Simulation summary

- EuRh2Si2 (I4/mmm): r²SCAN volume 17.1 Å³/atom
- YBe2Si2 (C2/m), no spin: r²SCAN volume 14.7 Å³/atom
- LiRh6B (R-3): r²SCAN volume 12.9 Å³/atom
- CoMoCl5 (C2/m): PBE volume 28.9 Å³/atom
- Ag2InGaTe4 (I-4): r²SCAN volume 32.4 Å³/atom
- PbSiO3 (P212121): r²SCAN volume 15.8 Å³/atom [lab value: PbSiO3 (P2/c): volume 14.93 Å³/atom (diffraction)]
- Ta2Mo3B4 (P-4m2), no spin: PBE volume 11.4 Å³/atom
- Fe4O5Cl2 (Immm): r2SCAN+U+rVV10 volume 15.2 Å³/atom
- BaCoO3 (Pbcm): r2SCAN+U volume 15.3 Å³/atom [lab value: BaCoO3 (P-6m2): volume 13.11 Å³/atom (diffraction)]
- cubic FeF3 (Pm-3m): r2SCAN+U volume 14.3 Å³/atom [lab value: FeF3 (R-3c): volume 12.98 Å³/atom (diffraction)]
- KAu3Sn2 (C2/m): r²SCAN volume 26.8 Å³/atom
- Tl3AsO3 (P63): HSE06 volume 25.9 Å³/atom
- RbTl4Cl5 (Pmn21): r2SCAN+rVV10 volume 31.8 Å³/atom
- LiCu3Se3 (I4/mmm): r2SCAN+rVV10 volume 18.9 Å³/atom
- BaSi3P2Se4 (P21): r2SCAN+rVV10 volume 24.7 Å³/atom
- Li2ZrF6 (P-31m): PBE volume 11.6 Å³/atom [lab value: volume 11.12 Å³/atom (diffraction)]